Computed values

Crystal	Symmetry	Case	experimental value	Method	Remark	Theoretical E$_g$ (direct) [eV]
orthorhombic BaCa$_2$Ti$_3$O$_9$	Cmmm, No. 65	under 3 GPa	-	LDA	-	2.037
Mg2TiSiO6	R3	-	-	r²SCAN0	-	6.206
TlGeBrI2	Cm	on the lattice of CsGeBrI2	-	GW (G0W0@PBE)	-	1.373
A-type lutetia	P$\bar{3}$m1, No. 164	-	Lu2O3 (Ia-3): band gap = 5.5 eV (optical edge)	GW (G0W0@PBE)	doubtful	4.196
monoclinic calcium metavanadate (CaV$_2$O$_6$)	C2/m, No. 12	-	-	PBEsol+U	-	2.955
rhombohedral Sr$_3$Mo$_2$O$_9$	R$\bar{3}$c, No. 167	under 6 GPa	-	HSE06@PBE	-	4.601
orthorhombic La$_2$ScAl$_3$O$_9$	Cmmm, No. 65	lattice fixed to that of La$_2$YAl$_3$O$_9$	-	r²SCAN+rVV10	-	2.832
Hf2GeTiO8	P-42m	-	-	r²SCAN+rVV10	-	3.269
trigonal WMoSeTe$_3$	P3m1, No. 156	+2.25% shear deformation between [11$\bar{2}$0] and [1$\bar{1}$00]	-	GW (G0W0@PBE)	doubtful	1.349
rhombohedral Ba$_4$HfO$_6$	R$\bar{3}$c, No. 167	-	-	HSE06	-	4.573
AgAlMo2O8	P2	-1.5% biaxial strain in the (001) plane	-	HSE06@PBE	-	2.624
hexagonal ordered MoS$_{0.5}$Se$_{1.5}$	P$\bar{6}$m2, No. 187	-	-	GW (G0W0@PBE)	-	1.280